Simulation summary

Within PET-OMat-S (machine-learned potential), ScAlN2 (Cm) (+1.5% uniaxial strain along [001]) is found to have an E_strain of 0.483 meV per atom and a longitudinal stress in uniaxial tension (+) or compression (−) of 0.910 GPa. half-Heusler YPtBi was studied in HSE06 hybrid DFT, where its calculated band gap Eg equals 0.00 eV. CoNi2TeO6 (#146) was studied in HSE06 hybrid DFT, where its maximum spin magnetic moment on a single atom equals 2.697 μB. Within r2SCAN meta-GGA, Mn2Co2N (#123) is found to have a near-Fermi-level density of states (DOS, window half-width ≈ 0.2 eV) of 0.624 states/eV per atom, a DOS spin polarization near EF of -10.16 % and a maximum spin magnetic moment on a single atom of 3.114 μB. Within DFT (PBEsol), ordered Mg0.2Zn0.8O (#156) (+3% strain applied along the [1-100] axis) is found to have a conduction-band effective mass of 0.19 m0. Within r²SCAN+rVV10, NbTi3Si4 (Pm) (remark: doubtful: it includes the strain energy of another functional's geometry) is found to have an enthalpy of formation of -0.77 eV per atom. Within MACE-MPA-0 (machine-learned potential), Li3FeN2 (#72) is found to have an enthalpy of formation of -0.42 eV per atom. Within PBE+D3(BJ), ScInSe3 (P3m1) is found to have an enthalpy of formation of -0.92 eV per atom. Within DFT (PBE), a nanosheet of SnGePCl (in-plane εxx = εyy = +0.75%) (remark: doubtful) is found to have a hole conductivity effective mass (directional harmonic mean) of 0.485 m0. Within r2SCAN meta-GGA, zinc-blende MnN (F-43m) (+2% biaxial strain in the (110) plane) is found to have an E_strain of 6.773 meV per atom and a mean in-plane stress σ∥ (positive = tensile) of 5.582 GPa. Ni3Cu3Sn2 (#160) (at 6 GPa) was studied in MACE-MPA-0 (machine-learned potential), where its cell volume per atom equals 13.1 A^3/atom. Within revPBE, Li2Ti3NbO8 (R-3m) is found to have a near-Fermi-level density of states (DOS, window half-width ≈ 0.4 eV) of 0.427 states/eV per atom. Ge7Si9 (Pm) (-1.2% biaxial strain in the (010) plane) was studied in PET-OMat-S (machine-learned potential), where its cell volume per atom equals 21.3 A^3/atom. Within DFT (PBE), a nanosheet of ordered W0.5Mo0.5S2 is found to have an enthalpy of formation of -0.72 eV per atom. Co2Mn (I4/mcm) was studied in DFT (PBE), where its near-Fermi-level density of states (DOS, window half-width ≈ 0.2 eV) equals 1.043 states/eV per atom, its DOS spin polarization near EF equals 5.90 % and its maximum spin magnetic moment on a single atom equals 1.217 μB. Within DFT (PBE), CuCdZn2O4 (#156) is found to have a net magnetization of 0.07 μ_B/atom. Within revTPSS, Mg2AlTaO6 (P4/mmm) is found to have a cell volume per atom of 11.3 A^3/atom. Within DFT-LDA, anatase TiO2 (#141) (-3% equibiaxial strain in (110)) (remark: doubtful) is found to have a hole conductivity effective mass (directional harmonic mean) of 1.328 m0. In the lab, unstrained TiO2 (anatase, I41/amd) shows a hole mass of 0.8 m_e. Within DFT (PBEsol), CsI (Fm-3m) (-1.5% biaxial strain in the (001) plane) (remark: without LO-TO splitting) is found to have a highest Γ-point phonon frequency of 70 cm^-1. When unstrained CsI (Pm-3m) is measured, the highest zone-centre phonon is 63.7 cm⁻¹ (give or take 1.7). Within GFN1-xTB (tight binding), Ga3NO3 (#166) (+2% strain along [11-20], no Poisson relaxation) is found to have an E_strain of 2.981 meV per atom and a longitudinal stress in uniaxial tension (+) or compression (−) of 4.118 GPa. Within r2SCAN meta-GGA, a nanosheet of C (-2% in-plane uniaxial strain perpendicular to the shortest lattice vector) is found to have a work function of 4.19 eV. RuIrCo (#156) was studied in AM05, where its net magnetization equals 0.00 μ_B/atom. Within HSE06 hybrid DFT, zinc-blende Si0.5Ge0.5 is found to have a calculated band gap Eg of 1.11 eV. Measurements on Si0.5Ge0.5 (alloy, amorphous) find an optical gap of 1.43 eV (film, hydrogenated a-Si,Ge:H, about 50 at.% Ge, magnetron sputtered, Tauc plot). Within revTPSS, Ti3Fe3Sn2 (#187) (remark: doubtful: it includes the strain energy of another functional's geometry) is found to have an enthalpy of formation of -0.16 eV per atom. Within PBE+D3, LuGaAl2O6 (#146) (+1.2% equibiaxial strain in (10-10)) (remark: doubtful) is found to have a hole conductivity effective mass (directional harmonic mean) of 2.916 m0. Within optB88-vdW, ReSTe (#160) is found to have an enthalpy of formation of -0.01 eV per atom. Within PET-OMAD-S (machine-learned potential), Ta2TiMoC2 (#156) (remark: without LO-TO splitting) is found to have a highest Γ-point phonon frequency of 677 cm^-1. In2GaSe3 (#71) was studied in DFT (PBE), where its enthalpy of formation equals -0.41 eV per atom. Within DFT (PBEsol), ordered W0.5Mo0.5N (#26) is found to have a near-Fermi-level density of states (DOS, window half-width ≈ 0.2 eV) of 0.410 states/eV per atom, a Hill-averaged shear modulus GH of 234.0 GPa, an E_VRH of 582.4 GPa, a Hill-averaged Poisson ratio of 0.244, an isotropic aggregate VP of 7.319 km s⁻¹ and a transverse elastic wave velocity in the polycrystal of 4.257 km s⁻¹. Within optB88-vdW, KHgCl3 (#221) is found to have a wavenumber of the lowest-lying optical phonon at the Brillouin zone centre (negative if imaginary) of -34.07 cm^-1. Within PET-OMat-S (machine-learned potential), Mn3CuAs2 (#99) (+2.4% strain applied along the [110] axis) is found to have a cell volume per atom of 14.1 A^3/atom. MnFeNi6 (P4/mmm) (+1.2% biaxial strain in the (110) plane) was studied in DFT (PBEsol), where its near-Fermi-level density of states (DOS, window half-width ≈ 0.2 eV) equals 0.752 states/eV per atom, its DOS spin polarization near EF equals -40.14 % and its maximum spin magnetic moment on a single atom equals 3.404 μB.